Computed values

## ordered Ge0.25Si0.75 [Cmcm, orthorhombic], [001] axis strained uniaxially by +1.5%
Tersoff (force field) results
V/N: 21 Å^3/atom

## Sn4Rh6YLa [P6/mmm, hexagonal]
vdW-DF2 results
remark: doubtful
density of electronic states g(E) within roughly 0.4 eV on either side of the Fermi level: 0.462 states/eV per atom

## ordered Hf0.5Ti0.5O2 [Pc, monoclinic], [010] axis strained uniaxially by +2.4%
PBE results
mean transverse normal strain: -0.789 %

## MgO (magnesium monoxide) [P6_3/mmc, hexagonal]
PBEsol results
V/N: 18 Å^3/atom
expt.: MgO (Fm-3m): volume = 9.34 Å³/atom (diffraction)

## Pt6MoNb [P-6m2, hexagonal], [0001] axis strained uniaxially by -2%
optB88-vdW results
density of electronic states g(E) within roughly 0.2 eV on either side of the Fermi level: 0.653 states/eV per atom
strain energy per atom: 6.573 meV atom⁻¹
σ_uniaxial (tensile > 0): -6.467 GPa

## SnRb2O2 [P2_12_12_1, orthorhombic], biaxial ε_∥ = -1.5%, (001) plane
r2SCAN results
strain energy per atom: 1.918 meV atom⁻¹
average in-plane stress (tensile positive): -0.872 GPa

## WMoS4 [P-6m2], +1% biaxial strain in the (0001) plane
rev-vdW-DF2 results
strain energy per atom: 3.251 meV atom⁻¹
average in-plane stress (tensile positive): 2.798 GPa

## WN (tungsten mononitride) [P6_3/mmc, hexagonal]
PET-OMAD-S (machine-learned potential) results
energy relative to the P63mc phase: 13.59 meV atom⁻¹

## MoHfO5 [Pm, monoclinic]
PBEsol results
remark: doubtful
m_e*: 0.77 mₑ

## Mo2PtNi [P2/m]
PBE results
density of electronic states g(E) within roughly 0.2 eV on either side of the Fermi level: 1.048 states/eV per atom
⟨v_F⟩: 4.407 10⁵ m/s

## cubic BaTiO3 [Pm-3m], +1% uniaxial strain along [110], other dimensions held
r2SCAN results
m_e*: 0.65 mₑ
expt.: unstrained BaTiO3 (phase not stated): electron mass = 10 m_e (smallest effective mass, slightly oxygen-deficient)

## cubic double perovskite Sr2MnMoO6 [Fm-3m]
LDA+U results
largest single-site spin moment (m_max): 4.493 μB
expt.: Sr2MnMoO6 (P21/c): ordered moment = 4.17 μB (for Mn, 1.8 K, neutron powder diffraction)

## Ti2ZrHfN4 [Cmmm, orthorhombic]
r2SCAN results
unit-cell parameter a: 6.259 angstrom
b: 8.827 angstrom
c lattice constant: 3.127 angstrom
mass density: 8.102 g/cm³
nearest-neighbor distance averaged over all atoms: 2.196 angstrom
distance from zirconium to the closest atom in its first coordination shell: 2.229 angstrom

## Zn6CdMgO8 [Cm, monoclinic], biaxial ε_∥ = -0.5%, (001) plane
PBEsol results
m_e*: 0.15 mₑ

## Cu3Au-type Pt3Ni, biaxial ε_∥ = -3.6%, (110) plane
SCAN results
net magnetization: 0.0 μB per atom

## Ba2CoIn2O6 [Cm]
r2SCAN results
net magnetization: 0.3 μB per atom